According to DFT (LDA), zinc-blende ZnS (+1% biaxial strain in the (001) plane) (remark: without LO-TO splitting) has a highest optical phonon frequency at Γ of 290 cm^-1. Measurements on unstrained ZnS (F-43m) find a highest zone-centre phonon of 278 cm⁻¹ (at 16 K, by Raman scattering).
At the SevenNet-l3i5 (machine-learned potential) level, La5AlO9 in P3m1, no. 156 (remark: without LO-TO splitting) shows a highest optical phonon frequency at Γ of 708 cm^-1.